Simulation summary

With HISS, we obtain for Cd substituting for Pt in fluorite-type PtSn2 in Fm-3m (1 in 8) (remark: doubtful) a density of states within about 0.4 eV of the Fermi level of 0.324 states/eV per atom. With DFT (r2SCAN), we obtain for Sc8AsP5S2 in Immm a density of 3.622 g/cm³, a mean distance to the nearest neighbour of 2.643 Å, a lattice constant a of 7.513 Å, a lattice constant b of 7.513 Å, a lattice constant c of 10.62 Å and a mean distance from As to its 6 nearest neighbours of 2.660 Å. With PET-MAD-S 1.6 (machine-learned potential), we obtain for Hf2ZnSi in P21/m a volume of 17.6 Å³ per atom. Calculations on silver incorporated on the magnesium sublattice (Ag_{Mg}) in MgScCu4 in F-43m (12.5% Ag) with DFT (r2SCAN) yield a lattice constant a of 6.993 Å, a mean distance from the doped site to its 16 nearest neighbours of 2.916 Å and a change in volume per atom of -0.381 %. Calculations on In6Ga2Te3Se3S2 in Cm with rev-vdW-DF2 yield an energy of formation of -0.42 eV per atom. Calculations on a (001) surface slab of HfZrCuSi4 (about 7 Å thick (on the ordered crystal's own axes)) with DFT (r2SCAN) yield a density of states within about 0.2 eV of the Fermi level of 0.397 states/eV per atom. Calculations on a sheet of Cu2Bi2O2SSe in P4mm (3 layers) with r2SCAN+D3(BJ) yield a calculated band gap of 0.00 eV. Experiment gives bulk BiCuOS0.5Se0.5 (alloy, P4/nmm) a band gap of 0.89 eV (infrared diffuse reflectance). With hybrid DFT (HSE06), we obtain for In substituting for Ga in Y2Rh3GaGe4 in P-4m2 (1 in 4) a substitution energy of 0.41 eV. Calculations on Sc2MnGe2(100) surface in P4/mbm (6.5 Å film) with hybrid DFT (HSE06) (remark: not the ground state) yield a calculated band gap of 0.00 eV. Calculations on arsenic incorporated on the sulfur sublattice (As_{S}) (site 5 of 8) in Sn3Pt2S8Se2 in P3m1 (1 in 24) with rVV10 yield a substitution energy of 0.67 eV. Calculations on a neutral phosphorus antisite on the vanadium site (P_{V}) in ZnPVO5 in C2/c (32-atom cell, from the pure elements) with r2SCAN+D3(BJ) (remark: doubtful: the cell's symmetry or starting geometry may have kept it from a lower structure) yield a defect formation energy of 6.08 eV. Calculations on ZrTi3N4(100) surface in I4/mmm (8.6 Å film) with hybrid DFT (HSE06) yield a density of states within about 0.2 eV of the Fermi level of 0.363 states/eV per atom. Calculations on eta-AuSn4(010) surface in Ccce (5.9 Å film) with hybrid DFT (HSE06) (remark: doubtful: it includes the strain energy of another functional's geometry) yield a surface energy of 0.36 J/m². With r2SCAN+SOC, we obtain for ScHfZn2(110) surface in P4/mmm (4.6 Å film) a work function of 3.70 eV. Calculations on Ba2Pt3(110) surface in Cmce (4.9 Å film) with hybrid DFT (HSE06) yield a calculated band gap of 0.62 eV. With HSE12s, we obtain for a (010) surface slab of Hf4O (about 14 Å thick, with Ti for the outermost Hf) (remark: doubtful: this k-mesh is coarse for a metal) a work function of 2.94 eV. With mBEEF, we obtain for SrYZn2Ga2(11-20) surface in P-3m1 (8.9 Å film) a work function of 3.65 eV. With hybrid DFT (HSE06), we obtain for nickel incorporated on the platinum sublattice (Ni_{Pt}) in PtCuAl in P-3m1 (1 in 12) a substitution energy of 1.18 eV. Calculations on Na2Sb2SeS3 in Pm with DFT (r2SCAN) yield an onset of strong absorption (10 per μm) of 2.232 eV, a reflectance at 589 nm of 35.12 %, a refractive index at 589 nm of 3.862, an extinction coefficient at 589 nm of 0.415, a refractive index at 193 nm of 0.908 and an extinction coefficient at 193 nm of 1.932. Calculations on In substituting for Zn (site 2 of 2) in MgZnO2 in C222 (1 in 12) with hybrid DFT (HSE06) (remark: doubtful: it includes the strain energy of another functional's geometry) yield a substitution energy of 1.67 eV. Calculations on V3S4 in C2/m with BLYP yield a density of states within about 0.4 eV of the Fermi level of 0.583 states/eV per atom, a spin polarisation near the Fermi level of 27.54 % and a largest spin moment on one atom of 1.913 μB. With PET-OMat-S (machine-learned potential), we obtain for V2SeS in Pmc2_1 a volume of 14.9 Å³ per atom. Calculations on Ca5AuZn4 in P4/mmm with hybrid DFT (HSE06) yield a calculated band gap of 0.00 eV. Calculations on the (10-10) surface of Y4AuCu2Zn in R-3m (4.3 Å film) with PET-OMAD-S (machine-learned potential) yield a surface energy of 1.10 J/m².